Simulation summary

Formula, Symmetry, Case, Theory, Remark, Volume [Å³/atom], experiment
La4Hf3O12, "R-3, No. 148", -, MACE-MPA-0 (machine-learned potential), -, 14, -
Sc3NiSi3, "C2/m, No. 12", -, MACE-MPA-0 (machine-learned potential), -, 17, -
YTlO3, "R32, No. 155", -, AM05, -, 15, -
Mn2SSe, P3m1, -, PET-OMat-S (machine-learned potential), not the ground state, 24, -
In3PSb2, "I4/mmm, No. 139", under 1 GPa, LDA, -, 24, -
In2GaYN4, I-4, -, PBEsol, -, 15, -
SrCa2Zr2Nb2O12, "R-3m, No. 166", -, SevenNet-0+D3(BJ) (machine-learned potential), -, 14, -
Cr7MoN8, "Cm, No. 8", (001)-plane biaxial strain: +1.5%, PBE, doubtful, 9, -
cubic K3Sb, -, under 4 GPa, PBE+D3, -, 31, K3Sb (Fm-3m) at ambient pressure: volume 38.29 Å³/atom (diffraction)
NbVN2, "Imm2, No. 44", -, PBEsol, -, 10, -
CuIn2PS2, "I-4m2, No. 119", under 4.5 GPa, PBEsol, -, 21, -
CoNi4Si10, "I4/m, No. 87", -, r2SCAN, -, 13, -
RuCo3NiSi10, Cm, at 12 GPa, MACE-MPA-0 (machine-learned potential), -, 13, -
SiGe7, "P3m1, No. 156", -, MACE-MPA-0 (machine-learned potential), -, 23, -
AlH3, "R-3c, No. 167", under 1.5 GPa, PBE, -, 8, "AlH3 (Pnnm) at ambient pressure: volume 9.52 Å³/atom (293 K, diffraction)"
wurtzite GaN, -, (0001)-plane biaxial strain: +0.75%, PET-OMat-S (machine-learned potential), -, 12, unstrained GaN (P63mc): volume 11.52 Å³/atom (diffraction)
Li4TaRh3O8, R-3m, -, PET-OMat-S (machine-learned potential), -, 10, -
YScInN3, Cmmm, -, PBEsol, -, 13, -
Nb3Ru2CoGe3, "Ima2, No. 46", -, PBE, -, 15, -
TaNbCo4, F-43m, -, PBEsol, -, 12, -
Au4NCl, "I-4m2, No. 119", under 16 GPa, LDA, -, 16, -
KScTi2O6, I-42m, -, PBEsol, -, 11, -
TlBi, P4/mmm, -, PBEsol, -, 30, -
TiP, "Fm-3m, No. 225", initial symmetry C2/m, PBEsol, -, 15, -